DFT results

crystal & space group & case & theory & average volume per atom [Å³ per atom] & experimental value \\
\hline
PS$_{2}$ & C2/m & - & rev-vdW-DF2 & 21.1 & - \\
InHfSc$_{2}$ & P4/mmm & - & WC & 22.1 & - \\
Mg$_{2}$GeO$_{4}$ & I$\bar{4}$2d & -3% biaxial strain in the (001) plane & PET-MAD-S 1.6 (machine-learned potential) & 11.8 & unstrained Mg2GeO4 (Fd-3m): volume = 10.01 Å³/atom (diffraction) \\
CH4As2Te & P21/c & - & rVV10 & 18.9 & - \\
stannite-type ZnCu$_{2}$GeSe$_{4}$ & - & +1.5% biaxial strain in the (110) plane & PET-OMat-S (machine-learned potential) & 23.0 & unstrained ZnCu2GeSe4 (I-42m): volume = 21.73 Å³/atom (diffraction) \\
C$_{5}$H$_{5}$NO$_{3}$S & P2$_{1}$/c & at 6 GPa & r2SCAN+D3(BJ) & 8.0 & C5H5NO3S (P21/c) at ambient pressure: volume = 10.26 Å³/atom (298 K, diffraction) \\
ZrYN$_{2}$ & P4/mmm & - & r2SCAN+rVV10 & 13.1 & - \\
Ni$_{4}$Pd$_{4}$Fe & I4/mmm & -3% biaxial strain in the (110) plane & EAM (force field) & 12.7 & - \\
ordered Hg$_{0.5}$Cd$_{0.5}$Se$_{0.5}$Te$_{0.5}$ & P3m1 & - & PET-MAD-S 1.6 (machine-learned potential) & 32.4 & - \\
Ga$_{2}$InBSb$_{4}$ & R3m & at 1 GPa & DFT-r2SCAN & 27.2 & - \\
LaCoSi & P4/nmm & - & MACE-MPA-0 (machine-learned potential) & 19.8 & - \\
CsCl-type CaTe & - & at 1.5 GPa & SevenNet-l3i5 (machine-learned potential) & 29.2 & CaTe (Fm-3m) at ambient pressure: volume = 31.93 Å³/atom (diffraction) \\